crystal; symmetry; method; result; observed
Ba6MgGa; I4/mmm; r2SCAN meta-GGA; "closest Ba–Ga contact distance 3.63 Å; closest Ba–Mg contact distance 3.63 Å; shortest Ba–Ba distance 4.11 Å"; -
Mg5Ga4; C2/m; r2SCAN meta-GGA; "ε2^inter(3 eV) 13; ε2^inter(5 eV) 2.8"; -
TiRhSi; P2_1/m; r2SCAN meta-GGA; "ε2^inter(0.5 eV) 49; ε2^inter(0.75 eV) 35; ε2^inter(1 eV) 28; ε2^inter(1.25 eV) 27; ε2^inter(1.5 eV) 31; ε2^inter(2 eV) 26"; -
TaSbO4; Pnna; HSE06 hybrid DFT; theoretical electronic band gap 4.18 eV; TaSbO4 (Pna21): band gap 3.7 eV (powder, diffuse reflectance)
ScCo2RhB; P4/mmm; r2SCAN meta-GGA; "CIELAB lightness L* 78; CIELAB a* 2; yellowness (b*) 3; CIELAB chroma 4"; -
SnOF2; P2_1; r2SCAN meta-GGA; bulk modulus 86 GPa; -
MgCoAl4; Pmma; r2SCAN meta-GGA; "ε2^inter(3 eV) 25; ε2^inter(5 eV) 6.2"; -
CsCu(BF4)2; R-3; HSE06 hybrid DFT; theoretical electronic band gap 4.30 eV; -
C7H11NO4; P2_1; r2SCAN+rVV10 shifted to the HSE06 gap; "refractive index in the long-wavelength limit 1.63; ε_inf 2.65; index of refraction at 589 nm 1.64; Δn (long-wavelength limit) 0.118; Δn(589 nm) 0.125; reciprocal dispersive power 61"; -
C14H19NO5S; P2_1; r2SCAN+rVV10; "energy above the convex hull 194 meV per atom; cohesion energy 4.66 eV per atom; mass density 1.42 g cm⁻³"; -
KBeAlH6; P312; r2SCAN meta-GGA; "conduction-band density-of-states effective mass 0.61 m₀; effective density of states in the conduction band at room temperature 1.2e+19 cm^-3; energy difference between the first and second conduction bands 1.64 eV; hole effective mass mh* 2.8 m₀; m*_DOS,h 6.5 m₀; valence band effective density of states Nv at room temperature 4.2e+20 cm^-3"; -
YNi4Rh; Cmmm; r2SCAN meta-GGA; bulk modulus 166 GPa; -
C18H20Ag2N4O6S2; P-1; r2SCAN+rVV10; "closest N–H contact distance 1.02 Å; closest C–H contact distance 1.08 Å; closest C–O contact distance 1.24 Å; closest C–N contact distance 1.35 Å; shortest C–C distance 1.38 Å; closest O–S contact distance 1.45 Å"; -
Ca3Ga2; C2/c; r2SCAN meta-GGA; "bare conduction-electron plasma energy Ep 2.71 eV; unscreened plasma energy (minimum over polarisation directions) 2.48 eV; ħω of the lowest plasmon 11.59 eV; −ε′/ε″ (633 nm) 0.59; solar absorptivity of the opaque material 42 %; daylight transmission at 10 nm thickness 36 %"; -
TlTmGeCl6; P312; r2SCAN+rVV10 shifted to the HSE06 gap; "index of refraction at 589 nm for light polarized perpendicular to the c-axis 1.99; refractive index at 589 nm for light polarized along c 1.95"; -
BaMgAsH; P3m1; r2SCAN shifted to the HSE06 gap; "refractive index in the long-wavelength limit 2.66; ε_inf 7.07; index of refraction at 589 nm 2.98; Δn (long-wavelength limit) 0.079; Δn(589 nm) 0.109; direct optical absorption onset E_onset at 1 μm⁻¹ 2.93 eV"; -
V32N3; P2/m; r2SCAN meta-GGA; "plasma frequency 3.58 eV; square root of the mean-square Fermi velocity 2.39 ×10⁵ m/s; product of resistivity and mean free path 9.75 ×10⁻¹⁶ Ω m²; lowest plasma frequency ωp 2.27 eV; largest principal plasma frequency 5.27 eV; product of bulk resistivity and mean free path (ρ0λ) along the optimal axis 4.66 ×10⁻¹⁶ Ω m²"; -
CuAuTe2; C2/m; r2SCAN+rVV10; "plasma frequency 4.21 eV; square root of the mean-square Fermi velocity 7.52 ×10⁵ m/s; product of resistivity and mean free path 21.9 ×10⁻¹⁶ Ω m²; lowest plasma frequency ωp 2.31 eV; largest principal plasma frequency 5.03 eV; product of bulk resistivity and mean free path (ρ0λ) along the optimal axis 15.7 ×10⁻¹⁶ Ω m²"; -
Mg3ZrPd4; P4/mmm; r2SCAN meta-GGA; theoretical electronic band gap 0.00 eV; -
RbYS4; P4/nbm; HSE06 hybrid DFT; theoretical electronic band gap 2.02 eV; -
Zr2CoRh; P2_1/m; r2SCAN meta-GGA; theoretical electronic band gap 0.00 eV; -
RaH2SiP4O14; P-1; r2SCAN meta-GGA; cell volume per atom 12.0 Å³/atom; -
Zr2Cr3Fe; C2/m; r2SCAN meta-GGA; "average QTAIM charge of Zr 1.18 e; average QTAIM charge of Cr -0.43 e; average QTAIM charge of Fe -1.07 e"; -
LaInCl4; Pnma; r2SCAN+rVV10; "closest La–Cl contact distance 2.89 Å; closest In–Cl contact distance 3.05 Å"; -
BaCuBS3; C2/m; r2SCAN meta-GGA; "abs(CQ) for Cu 53.3 MHz; highest zero-field quadrupole resonance frequency of the Cu nuclei 27.0 MHz; principal component of the electric field gradient at the boron site 2.64 ×10²¹ V/m²; ηQ(B) 0.23; abs(CQ) for B 2.59 MHz; highest zero-field quadrupole resonance frequency of the B nuclei 1.31 MHz"; -
AlTaO4; C2/m; r2SCAN meta-GGA; energy offset between the first and second valence bands 0.08 eV; -
RhGa2Sn; Cmcm; r2SCAN meta-GGA; "CIELAB lightness L* 82; CIELAB a* -2; yellowness (b*) 3; CIELAB chroma 4"; -
Y5Ru4Zn; P4/mmm; r2SCAN meta-GGA; bulk modulus 99 GPa; -
Ca2Pd4As3; I-4m2; r2SCAN meta-GGA; ρλ along the worst axis 44.3 ×10⁻¹⁶ Ω m²; -
C16H12N4O2S; P-1; r2SCAN+rVV10; me* 3.60 m₀; -
CaNbF6; C2; r2SCAN meta-GGA; net spin moment 0.12 μB per atom; -
Yb(IO3)3·2H2O; P-1; r2SCAN+rVV10 shifted to the HSE06 gap; "refractive index in the long-wavelength limit 1.81; ε_inf 3.28; index of refraction at 589 nm 1.83; Δn (long-wavelength limit) 0.041; Δn(589 nm) 0.044; reciprocal dispersive power 54"; -